When a sheet of Si is calculated with PET-MAD-S 1.6 (machine-learned potential) (remark: without LO-TO splitting), the top optical phonon is 609 cm-1.
We ran HSE06@PBE on ordered In0.5Ga0.25Al0.25N in Pm, monoclinic (ε = +2% along [010], all other strain components zero) and found that its computed band gap is 1.6 eV.
When ferroelectric LiTaO3 is calculated with WC, the energy of formation is -2.8 eV/atom. Experiment gives it a formation enthalpy of -1419.2 kJ/mol (hexagonal, 298 K).
We ran r2SCAN meta-GGA on Cu2TlSe2 in I4/mmm, tetragonal (in the Cu2TlTe2 lattice) and found that its density of states within about 0.2 eV of the Fermi level is 0.518 states/eV per atom.
We ran DFT (PBEsol) on Hf2N2Te in P-3m1, trigonal (remark: without LO-TO splitting) and found that its top optical phonon is 574 cm-1.
We ran LAK on Sn2SiC in R3m, rhombohedral and found that its computed band gap is 0.0 eV.
When LaBiAl2O6 in R32, rhombohedral is calculated with r2SCAN meta-GGA (remark: doubtful: it includes the strain energy of another functional's geometry), the energy of formation is -3.0 eV/atom.
When Pb3ZrTi2O9 in Pm (+4.5% shear strain between [100] and [010]) is calculated with MACE-MPA-0 (machine-learned potential), the energy relative to the unstrained cell is 4.707 meV/atom and the shear stress is 2.265 GPa.
We ran MACE-MPA-0 (machine-learned potential) on CuCdSn2O6 in R3, rhombohedral and found that its volume is 13 Å³/atom.
We ran DFT (PBEsol) on body-centered cubic Mo and found that its bulk modulus is 278 GPa. Experiment gives it a bulk modulus of 261.2 GPa (bcc, polycrystal, 298 K).
When GeTiO4 in P-6m2, hexagonal is calculated with SevenNet-0 (machine-learned potential), the volume is 23 Å³/atom.
When Ga in Cmce, orthorhombic (uniaxial [010] strain of +1.6%) is calculated with DFT (PBEsol), the density of states within about 0.2 eV of the Fermi level is 0.200 states/eV per atom, the energy relative to the unstrained cell is 1.782 meV/atom and the uniaxial stress, positive in tension is 1.822 GPa.
We ran r2SCAN+rVV10 on AlBNP in P3m1, trigonal and found that its density of states within about 0.2 eV of the Fermi level is 0.126 states/eV per atom.
We ran DFT-LDA on ZrNi4As2 in P42/mnm (+2% biaxial strain in the (001) plane) and found that its density of states within about 0.4 eV of the Fermi level is 0.752 states/eV per atom.
We ran PET-MAD-S 1.6 (machine-learned potential) on Ni3Cu3Sn2 in Pm, monoclinic (uniaxial [100] strain of +1%) and found that its energy relative to the unstrained cell is 0.385 meV/atom and its uniaxial stress, positive in tension is 0.905 GPa.
When Ba3IrMn2O9 in R-3m, rhombohedral is calculated with r2SCAN meta-GGA, the largest spin moment on one atom is 3.380 μB.
When InGaAlSb3 in Imm2, orthorhombic ((100) plane strained biaxially by -1%) is calculated with PET-OMat-S (machine-learned potential), the volume is 32 Å³/atom.
When TiN in F-43m is calculated with PET-OMat-S (machine-learned potential), the shear modulus (Hill average) is 73.02 GPa, the Young's modulus (Hill average) is 195.1 GPa and the energy relative to the rocksalt structure is 296.6 meV/atom. Experiment gives TiN (Fm-3m) a shear modulus of 173 GPa (Brillouin scattering) and a Young's modulus of 440 GPa.
We ran HSEsol on Zn4SeTe3 in P3m1 and found that its computed smallest direct gap is 1.398 eV.
We ran DFT-LDA on dyscrasite (Ag3Sb) in Pmm2, orthorhombic (uniaxial [100] strain of +0.8%) and found that its volume is 18 Å³/atom. In the lab, unstrained Ag3Sb (Pmm2) shows a volume of 18.93 Å³/atom (diffraction).
When AlB2As3 in P3m1 is calculated with PBE+D3(BJ), the density of states within about 0.4 eV of the Fermi level is 0.320 states/eV per atom.
When ordered CuIn0.5Al0.5O2 in P-3m1, trigonal ((10-10) plane strained biaxially by -1%) is calculated with PBE+D3(BJ), the computed smallest direct gap is 1.469 eV.
When Co2Ni2GeSi3 in Pm is calculated with GFN1-xTB (tight binding) (remark: without LO-TO splitting), the top optical phonon is 382 cm-1.
We ran DFT (PBEsol) on ordered Mg0.5Zn0.5SnO3 in Pm, monoclinic (uniaxial [010] strain of +1.5%) and found that its lattice constant a is 7.001 Å, its lattice constant b is 3.468 Å, its lattice constant c is 9.764 Å, its density is 5.935 g/cm³, its mean distance to the nearest neighbour is 2.036 Å and its shortest distance from O to its first shell of neighbours is 2.009 Å.